Crystal; Space group; System; experiment; Method; Remark; Result
trigonal ordered W0.5Mo0.5N; P3m1, no. 156; at 2 GPa; -; PET-MAD-S 1.6 (machine-learned potential); -; volume 10.0 Å3/atom
trigonal ordered In0.5Ga0.5Se0.5S0.5; P3m1, no. 156; at 2 GPa; -; PBE+D3(BJ); -; volume strain ε_V -5.343 %
monoclinic Mn5O8; C2/m, no. 12; -3.6% uniaxial strain along [010]; -; PBEsol; -; net magnetization 0.08 μB/atom
CdCl2-type CoCl2; R-3m, no. 166; -0.8% uniaxial strain along [11-20]; -; vdW-DF-cx; -; net magnetization 1.00 μB/atom
Ba2ZrTiO6; P4/mmm; -2.4% biaxial strain in the (001) plane; -; MACE-MPA-0 (machine-learned potential); -; "E_strain 17.53 meV/atom; direction-averaged in-plane stress σ_ip (positive for tension) -8.696 GPa"
orthorhombic ordered Zr0.5Ti0.5O2; Cmmm, no. 65; +2.25% uniaxial strain along [010]; unstrained Zr0.5Ti0.5O2 (alloy, Pbcn): band gap = 3.65 eV (diffuse reflectance at room temperature); PBEsol; -; theoretical minimum vertical band gap 2.236 eV
monoclinic ordered NiSi0.125Ge0.875; Pm, no. 6; +1.6% biaxial strain in the (001) plane; -; PBEsol; -; "E_strain 4.935 meV/atom; direction-averaged in-plane stress σ_ip (positive for tension) 3.733 GPa"
hexagonal GaBNP; P-6m2, no. 187; +1% biaxial strain in the (0001) plane, other dimensions held; -; PBE+D3(BJ); -; softest optical mode frequency at q = 0 (negative if unstable) 22.37 1/cm
SiC; P-6m2; -; SiC (R3m): volume = 10.33 Å³/atom (diffraction); GFN1-xTB (tight binding); -; volume 9.8 Å3/atom
tetragonal ordered Hf0.5Zr0.5O2; P-4m2, no. 115; +2.4% shear strain between [001] and [110]; -; PET-OMat-S (machine-learned potential); -; "E_strain 0.259 meV/atom; shearing stress 0.320 GPa"
orthorhombic PtRu3; Imm2, no. 44; +0.75% biaxial strain in the (001) plane; -; PBEsol; -; volume 13.9 Å3/atom
trigonal ordered CdS0.25Se0.25Te0.5; P3m1, no. 156; P3m1 order with 30% unlike pairs; -; PBE; -; "crystallographic density D_x 5.298 g/cm³; ⟨d_NN⟩ 2.699 Å; unit-cell edge length a 4.485 Å; cell length c 29.35 Å"
Na3AsSe4; P-421c; -; -; PBE+D3(BJ); doubtful: it includes the strain energy of another functional's geometry; formation energy per atom -0.75 eV/atom
trigonal Al2InP2As; P3m1, no. 156; +2.25% shear strain between [1-100] and [11-20]; -; LAK; -; "hole effective mass (harmonic mean over directions) 0.301 m0; E_strain 1.789 meV/atom; shearing stress 1.074 GPa"
hexagonal MoSeTe; P-6m2, no. 187; -; -; HSE06@PBE; -; theoretical electronic band gap 1.05 eV
hexagonal ZnSiN2; P-6m2, no. 187; -; -; rVV10; -; volume 12.3 Å3/atom
trigonal MoHfCN; P3m1, no. 156; -; -; optB88-vdW; -; theoretical electronic band gap 0.00 eV
monoclinic Nb3Ga3N8; Pm, no. 6; -; -; PBE; doubtful; hole effective mass (harmonic mean over directions) 1.381 m0
monoclinic MnLi2O3; -; +0.75% uniaxial strain along [100]; -; RPBE; not the ground state; net magnetization 0.50 μB/atom
trigonal ordered In0.5Al0.5N; P3m1, no. 156; -; -; LAK; -; volume 13.2 Å3/atom
tetragonal HfGeN2; P4/mmm, no. 123; -; -; r2SCAN; -; volume 11.7 Å3/atom
HfO2; Pca21; +1.5% biaxial strain in the (001) plane; -; PBEsol; -; "E_strain 6.854 meV/atom; direction-averaged in-plane stress σ_ip (positive for tension) 6.856 GPa"
Ag3Cu3Sn2; Pmm2; -; -; RPBE; doubtful: it includes the strain energy of another functional's geometry; formation energy per atom 0.15 eV/atom
trigonal SnC; P3m1, no. 156; -; -; PBE; -; softest optical mode frequency at q = 0 (negative if unstable) 63.71 1/cm
hexagonal MoSSe; P-6m2, no. 187; +0.75% biaxial strain in the (0001) plane; -; PBE+D3(BJ); -; "E_strain 1.400 meV/atom; direction-averaged in-plane stress σ_ip (positive for tension) 1.831 GPa"
tetragonal Zr3GeO8; I-42m, no. 121; -; volume = 10.91 Å³/atom (diffraction); PBE; -; volume 11.2 Å3/atom
trigonal ordered WSnS0.5Se3.5; P3m1, no. 156; -; -; rev-vdW-DF2; -; electronic density of states near the Fermi level (within about 0.4 eV) 0.262 states/eV per atom
hexagonal TaN; P63mc, no. 186; on the lattice of WN; -; r2SCAN; -; "⟨d_NN⟩ 1.966 Å; average Ta-site bond length (4 nearest neighbors) 2.056 Å"
NbZr2GeO8; Pmm2; -; -; SevenNet-0 (machine-learned potential); -; formation energy per atom -2.59 eV/atom
tetragonal PbTiO3; P4mm; -; -; HSEsol; -; theoretical minimum vertical band gap 3.522 eV
tetragonal Al3YTe4; I422, no. 97; on the lattice of YIn3Te4; -; r2SCAN+rVV10; -; electronic density of states near the Fermi level (within about 0.2 eV) 0.680 states/eV per atom
cubic MnHgSi; F-43m, no. 216; -; -; PBE; not the ground state; theoretical electronic band gap 0.00 eV